Computed values

Mg2ZnTe2S (Cmc21, no. 36) by r2SCAN meta-GGA => lattice thermal conductivity along a at 300 K by the Boltzmann equation in r2SCAN 6.38 W/(m K), lattice thermal conductivity along b at 300 K by the Boltzmann equation in r2SCAN 7.02 W/(m K), lattice thermal conductivity along c at 300 K by the Boltzmann equation in r2SCAN 7.23 W/(m K), free path beyond which half of the heat is carried at 300 K by the Boltzmann equation in r2SCAN 153.8 nm, mean lattice thermal conductivity with one isotope of each element at 300 K by the Boltzmann equation in r2SCAN 7.11 W/(m K), share of the heat-carrying phonons' scattering that is by four-phonon collisions at 300 K by the Boltzmann equation in r2SCAN 14.2 %
CsCl-type ruthenium monosilicide (Pm-3m, no. 221) by r2SCAN meta-GGA => calculated band gap 0.0 eV [experiment: RuSi (P213): band gap = 0.31 eV (activated resistivity)]
Ti3Sn2O10 (Cmm2, no. 35) by r2SCAN meta-GGA => volume 11 Å³ per atom
pyrochlore cadmium pyroniobate by r2SCAN meta-GGA => highest vibration at Γ, without the longitudinal shift 889 cm⁻¹
MgCrVO4 (Imma, no. 74) by r2SCAN meta-GGA => largest atomic moment 2.40 μB, magnetisation 0.16 T, lead of parallel spins over the best other order -51 meV per magnetic atom
MoCr3 (Cmcm, no. 63), (100) face by r2SCAN meta-GGA => surface energy 2.7 J/m²
Sc2Fe3Ir (R-3m, no. 166) by Meep, on r²SCAN => wire-grid extinction ratio at 365 nm 30.8 dB, wire-grid transmittance at 365 nm 66 %
Sc2GaSn3 (I41/amd, no. 141) by r2SCAN meta-GGA => calculated band gap 0.0 eV
Y2Ir3Si (R-3m) by r2SCAN meta-GGA => phonon-limited resistivity at 300 K along the best direction in r2SCAN 23.07 μΩ cm
Tb2PtAl6Si4 (R-3m, no. 166), (10-14) face by r2SCAN meta-GGA => work function 4.2 eV
L12 FeNi3 (Pm-3m, no. 221), double counting: fixed, bands: r2scan, kelvin: 600 by r²SCAN+DMFT at 600 K with a fixed double counting, paramagnetic, with an assumed rate for phonons => resistivity at 600 K by DMFT 95 μΩ cm
CuNiO2 (C2/m, no. 12) by r²SCAN+U => highest vibration at Γ, without the longitudinal shift 572 cm⁻¹, share of the strongest infrared line in the strength of all 39 %, strength of the strongest infrared line 794 km/mol per formula unit, strength per volume of all the infrared lines 53.26 km/mol per Å³, frequency of the strongest infrared line 467 cm⁻¹
Mn3As (Cmcm) by Meep, on r²SCAN => wire-grid extinction ratio at 365 nm 30.1 dB, wire-grid transmittance at 365 nm 65 %
PbMg2O4 (Imma, no. 74) by HSE06 hybrid DFT => calculated least direct gap 2.54 eV
Sr3Ir (Cmcm, no. 63), wavelength: 800, thickness: 10 by r²SCAN, from the optical spectrum => plasma energy of the free electrons 2.57 eV
MgHgZn2S4 (I-42m, no. 121), (102) face by r2SCAN meta-GGA => ionization potential 6.3 eV
Cd3Se2S (Cc) by HSE06 hybrid DFT => energy of formation -0.8 eV per atom
CaCo2O4 (Pnma) by perturbation theory (r²SCAN) => electronic permittivity, as AMSET was given it 7.5
ZrNb2H6 (Immm), (110) surface by r²SCAN+rVV10 => surface energy 1.5 J/m²
Bi2SeS2 (R-3m) by r²SCAN+rVV10 => lattice thermal conductivity along a at 300 K by the Boltzmann equation in r2SCAN 2.94 W/(m K), lattice thermal conductivity along b at 300 K by the Boltzmann equation in r2SCAN 2.94 W/(m K), lattice thermal conductivity along c at 300 K by the Boltzmann equation in r2SCAN 0.86 W/(m K), free path beyond which half of the heat is carried at 300 K by the Boltzmann equation in r2SCAN 26.8 nm, mean lattice thermal conductivity with one isotope of each element at 300 K by the Boltzmann equation in r2SCAN 2.26 W/(m K), share of the heat-carrying phonons' scattering that is by four-phonon collisions at 300 K by the Boltzmann equation in r2SCAN 9.0 % [experiment: Bi2SeS2 (Pnma): thermal conductivity = 0.72 W/(m K) (polycrystal, 98% dense, 295 K, less the electrons' part, laser flash)]
In4Sb3Se (I4/mmm) by r²SCAN+rVV10 => shear modulus 30 GPa, Young's modulus 77 GPa
Al2MoO6 (P42/mnm, no. 136) by AMSET without the carriers' screening of phonons (r²SCAN's bands fitted to HSE06's, with spin-orbit coupling) => share of polar phonons in the pure crystal's scattering of electrons at 900 K 99 %, ratio of the best axis's peak power factor with electrons at 900 K by AMSET to the worst axis's at that doping 3.7, peak power factor with electrons at 900 K by AMSET along the best axis 4.9 μW/(cm K²), conductivity with 10¹⁹ electrons per cm³ at 900 K by AMSET 4 S/cm, mobility with 10¹⁹ electrons per cm³ at 900 K by AMSET 3 cm²/(V s)
CaInON (Pca21) by HSE06 hybrid DFT => volume 17 Å³ per atom
LaNi2In2 (C2/m, no. 12) by r2SCAN meta-GGA => energy of formation -0.4 eV per atom